Computed values

Al2BAs3 in P3m1 (on the lattice of Ga2BAs3) was studied in DFT (PBE), where its computed lowest direct band-gap energy E_dir equals 0.309 eV.

Within DFT (PBE), PbSiO4 in I41md is found to have an orientationally averaged effective hole mass (harmonic average) of 1.756 m0.

CaFe2Nb2O9 (calcium iron niobium oxide) in No. 36 was studied in PBE+U, where its magnetic moment equals 0.00 μ_B/atom.

alpha-cobalt metal (-0.8% biaxial strain in the (0001) plane) was studied in PET-OMat-S (machine-learned potential), where its cell volume per atom equals 10.6 Å3/atom. Experimentally, unstrained Co (P63/mmc) has a volume of 11.07 Å³/atom (diffraction).